Computed values

MnSe2O6 (P21/c), +1.5% uniaxial strain along [001]; WC; net magnetization: 0.33 Bohr magnetons per atom
HfN₂W (No. 187); DFT-PBEsol (remark: without LO-TO splitting); highest phonon wavenumber at q = 0 (without LO–TO splitting): 586 cm-1
In3BN4 (Cmc21); DFT-PBE; crystal density: 6.717 g/cc; average nearest-neighbor distance ⟨dNN⟩: 1.867 Å; lattice parameter a: 6.772 Å; unit cell dimension b: 11.61 Å; lattice constant c: 5.171 Å; average distance from the In site to its 4 nearest neighbors: 2.184 Å
PtSi₄TiZr₂ (No. 6), under biaxial strain of +1% in the (001) plane; DFT-r2SCAN (remark: doubtful); minimum distance from Pt to its nearest neighbors: 2.402 Å
AlNi₄Si (No. 187); DFT-PBE; formation energy: -0.49 eV per atom
NaLaZr2O6 (P4/mmm), at 16 GPa; DFT-r2SCAN; cell volume per atom: 12.9 Å3/atom
Pb₄SSeTe₂ (No. 10); MACE-MPA-0 (machine-learned potential) (remark: without LO-TO splitting); highest phonon wavenumber at q = 0 (without LO–TO splitting): 150 cm-1
GeSi4C5 (Cm), at 8 GPa; GFN1-xTB (tight binding); cell volume per atom: 11.0 Å3/atom
Al₃As₂P (No. 44); DFT-PBEsol (remark: doubtful); electron effective mass m*: 0.31 m₀
Co₂Ge₃Ni₂Si (No. 6), under biaxial strain of +1.6% in the (001) plane; DFT (LDA); cell volume per atom: 12.4 Å3/atom
δ1-molybdenum mononitride; vdW-DF-cx; cell volume per atom: 10.0 Å3/atom; vs lab value: MoN (P63mc): volume = 10.01 Å³/atom (diffraction)
1T-TiSe2 (P-3m1); PBE+D3(BJ) (remark: without LO-TO splitting); highest phonon wavenumber at q = 0 (without LO–TO splitting): 311 cm-1
alpha-PtO2 (P-3m1); PBE+D3(BJ); low-frequency dielectric constant: 10.6
rock-salt YS (Fm-3m); DFT-PBEsol; cell volume per atom: 20.3 Å3/atom; vs lab value: volume = 20.65 Å³/atom (diffraction)
cubic strontium zirconium oxide (No. 221); rigid-ion Morse (force field) (remark: without LO-TO splitting); highest phonon wavenumber at q = 0 (without LO–TO splitting): 872 cm-1
Al₂Mg₃O₈Sn (No. 8); DFT-r2SCAN (remark: doubtful); directionally averaged hole effective mass (harmonic mean): 3.091 m₀